Simulation summary

With LAK, we obtain for Hf3ZrO8 [P-42m, no. 111] (-1% equibiaxial strain in (001)) a calculated minimum vertical band gap of 5.288 eV.
With PBE, we obtain for a 2D sheet of MgSn2O3 a calculated minimum vertical band gap of 2.374 eV.
With WC, we obtain for Tl2MoO6 [P-31m, no. 162] (at the lattice parameters of In2MoO6) a calculated minimum vertical band gap of 1.574 eV.
Calculations on InGaZnO4 [R3m] (+2.4% biaxial strain in the (0001) plane) with HSE06 yield a calculated minimum vertical band gap of 2.924 eV. Experiment gives unstrained InGaZnO4 (R-3m) a band gap of 3.5 eV (single crystal).
Calculations on CsKGe2Cl6 [P4/mmm, no. 123] (pressure: 1.5 GPa) with PBE yield a calculated minimum vertical band gap of 0.311 eV.
With HSE06@PBE, we obtain for W3MoSe6Te2 [Pmm2, no. 25] (-2% strain applied along the [001] axis) a calculated minimum vertical band gap of 1.329 eV.
Calculations on LiMg5O3F5 [R3m] with LDA yield a calculated minimum vertical band gap of 3.836 eV.
Calculations on Cu2InGaO4 [P-3m1, no. 164] (+2.4% equibiaxial strain in (0001)) with PBE0 yield a calculated minimum vertical band gap of 3.413 eV.
Calculations on InGa2AlSb4 [Pmm2, no. 25] (-0.75% equibiaxial strain in (100)) with HSE06@PBE yield a calculated minimum vertical band gap of 0.855 eV.
With HSE06@PBE, we obtain for Mg5Cd3Te8 [P222, no. 16] a calculated minimum vertical band gap of 2.472 eV.
Calculations on Pb2ZrTiO6 [Pmm2, no. 25] with PBE0 yield a calculated minimum vertical band gap of 4.344 eV.
With LDA, we obtain for SiGe3 [P-6m2, no. 187] (+2% strain applied along the [1-100] axis) (remark: doubtful: the gap is so narrow that the bands may be crossed or inverted) a calculated minimum vertical band gap of 0.240 eV.
Calculations on In3Al2BN6 [P31m, no. 157] with HSE06@PBE yield a calculated minimum vertical band gap of 1.952 eV.
With LDA, we obtain for HfSnO4 [Cmmm, no. 65] a calculated minimum vertical band gap of 1.996 eV.
With HSE06, we obtain for In2GaAlO6 [Cm, no. 8] a calculated minimum vertical band gap of 3.349 eV.
Calculations on lanarkite-type Pb2MoO5 (-2% strain applied along the [010] axis) with HSE06@PBE yield a calculated minimum vertical band gap of 4.231 eV.
Calculations on SnSi4C5 [I-4m2, no. 119] (-1.5% equibiaxial strain in (100)) with r2SCAN+rVV10 yield a calculated minimum vertical band gap of 1.343 eV.
With LDA, we obtain for trigonal Se [P3221, no. 154] a calculated minimum vertical band gap of 0.428 eV. Measurements on it find a smallest direct gap of 1.95 eV (at an unstated temperature).
Calculations on Mg3Zn2O5 [I4/mmm, no. 139] with PBE yield a calculated minimum vertical band gap of 2.852 eV.
Calculations on Bi4Ti3O12 [C2/m, no. 12] (pressure: 8 GPa) with HSEsol yield a calculated minimum vertical band gap of 3.874 eV.
Calculations on a sheet of PtS2 (on the lattice of PtSe2) with HSE06 yield a calculated minimum vertical band gap of 2.258 eV.
With HSE06@PBE, we obtain for Li2NbTaO6 [R3, no. 146] a calculated minimum vertical band gap of 6.015 eV.
Calculations on HfO2 [Pca21, no. 29] (+2% equibiaxial strain in (001)) with PBE yield a calculated minimum vertical band gap of 4.628 eV. Measurements on unstrained HfO2 (phase not stated) find a smallest direct gap of 5.9 eV.
With HSE06@PBE, we obtain for Li3As [P63/mmc, no. 194] a calculated minimum vertical band gap of 2.495 eV.
Calculations on Ga2S2Te [I41md, no. 109] with r2SCAN+D3(BJ) yield a calculated minimum vertical band gap of 2.579 eV.
Calculations on PbCd2Te3 [P3m1] with HSE06 yield a calculated minimum vertical band gap of 1.865 eV.
Calculations on zinc-blende SnC [F-43m] (+1.6% uniaxial strain along [110]) with GW (G0W0@PBE) yield a calculated minimum vertical band gap of 1.170 eV.
With PBE, we obtain for Ga6P5As [P3m1, no. 156] a calculated minimum vertical band gap of 0.939 eV.
Calculations on Pb4SSeTe2 [P2/m] with rSCAN yield a calculated minimum vertical band gap of 0.873 eV.
Calculations on MgZn2O3 [Cm, no. 8] with PBE yield a calculated minimum vertical band gap of 1.776 eV. Measurements on MgZn2O3 (alloy, P63mc) find a band gap of 3.99 eV (film, optical transmission).
Calculations on SnSi7 [I-42m, no. 121] with GW (G0W0@PBE) yield a calculated minimum vertical band gap of 1.065 eV.
Calculations on AlB3N3P [Cm] (+3% biaxial strain in the (001) plane, other dimensions held) with HSE06@PBE yield a calculated minimum vertical band gap of 2.390 eV.